Calculated properties

DFT (PBE) gives tetragonal Li$_2$SrSnS$_4$ (I-42m) (uniaxially strained by +2.4% along [100]) an average volume per atom of 22.9 A^3/atom. Measurements on unstrained Li2SrSnS4 (I-42m) find a volume of 21.94 Å³/atom (296 K, diffraction). GLLB-SC gives BN (P-6m2) (+1.5% biaxial strain in the (0001) plane) (remark: doubtful) a harmonic average of the effective mass of holes over crystal directions of 1.713 m_0. DFT (PBEsol) predicts that tetragonal CaNi$_2$Ge$_2$ (I4/mmm) has a DOS within ~0.2 eV of E$_F$ of 0.615 states/eV per atom. DFT (PBE) predicts that monoclinic In$_3$B$_5$N$_8$ (C2) has an average In-site bond length (first coordination sphere) of 2.129 Å. hybrid DFT (HSE06) gives Ge2Sc2Te5 (P-3m1) a calculated lowest direct band-gap energy E$_{dir}$ of 1.114 eV. DFT (PBEsol) gives pseudocubic cadmium indium selenide a frequency of the lowest Γ-point optical mode (negative values denote imaginary frequencies) of 50.66 cm⁻¹. CHGNet 0.3.0 (machine-learned potential) predicts that hexagonal Au$_2$In (P6$_3$/mmc) (2.5 GPa) has an average volume per atom of 19.2 A^3/atom. DFT (PBE) predicts that rock-salt NbC (Fm-3m) (on the lattice of NbN) has a DOS within ~0.2 eV of E$_F$ of 0.355 states/eV per atom and an average Fermi velocity of 8.306 10⁵ m/s. MACE-MPA-0 (machine-learned potential) gives tetragonal NiCu$_2$Be (P4/mmm) (remark: without LO-TO splitting) a highest optical phonon frequency at Γ of 335 cm⁻¹. DFT (LDA) gives tetragonal HfSi$_5$N$_8$ (I-4) an enthalpy of formation of -1.32 eV/atom. DFT (PBEsol) gives TaW2Mo (Pmmm) an average volume per atom of 16.0 A^3/atom. PET-OMAD-S (machine-learned potential) gives orthorhombic ordered Hf$_{0.75}$Ti$_{0.25}$C (Pmmm) an enthalpy of formation of -0.95 eV/atom. DFT (r2SCAN) gives vacancy-ordered double perovskite potassium hexabromostannate (Fm-3m) (2 GPa) an average volume per atom of 30.3 A^3/atom. DFT (r2SCAN) gives W3Re (Immm) a frequency of the lowest Γ-point optical mode (negative values denote imaginary frequencies) of 97.24 cm⁻¹. DFT (PBEsol) predicts that rhombohedral ordered In$_{0.4}$Ga$_{0.6}$As (R3m) ((0001) biaxial strain, ε = +0.75%) has a strain perpendicular to the (0001) plane of -0.391 %. DFT (r2SCAN) predicts that Cr2FeCoO6 (R3) has a maximum spin magnetic moment on a single atom of 3.877 μB. DFT (PBE) predicts that rhombohedral Zr$_2$Co$_2$PSb (R3m) (4.5 GPa) has a lattice parameter a of 4.130 Å, a c lattice constant of 20.36 Å, a crystal density of 7.502 g cm⁻³, a mean nearest-neighbor separation of 2.443 Å, a shortest Sb–neighbor distance in the first coordination shell of 2.568 Å and a distance from Sb to its farthest first-shell neighbor of 2.602 Å. DFT (PBEsol) predicts that orthorhombic LuHfNO$_2$ (Pmma) has an average electron effective mass of 0.32 m_0. DFT (PBEsol) gives cubic ordered AlAs$_{0.25}$P$_{0.75}$ (P-43m) a calculated lowest direct band-gap energy E$_{dir}$ of 1.144 eV. SevenNet-0 (machine-learned potential) predicts that tetragonal CaSrGe$_2$O$_6$ (P4/mmm) has a frequency of the lowest Γ-point optical mode (negative values denote imaginary frequencies) of 55.03 cm⁻¹. DFT (LDA) gives CoNiGe2 (Pmc21) (+0.5% uniaxial strain along [010]) a lattice parameter a of 3.329 Å, a unit-cell edge length b of 5.823 Å, a c lattice constant of 5.187 Å, a crystal density of 8.681 g cm⁻³, a mean nearest-neighbor separation of 2.291 Å and a shortest Co–neighbor distance in the first coordination shell of 2.285 Å. DFT (r2SCAN) gives orthorhombic Y$_3$BiO$_4$Se$_2$ (Amm2) ((010)-plane biaxial strain: +1%, cell clamped out of plane) an average electron effective mass of 0.95 m_0. DFT (PBE) gives trigonal HfZr$_2$C$_3$ (P-3m1) an average volume per atom of 12.9 A^3/atom. DFT (r2SCAN) gives orthorhombic Zn$_5$Hg$_2$SeTe$_6$ (Imm2) an average volume per atom of 29.4 A^3/atom.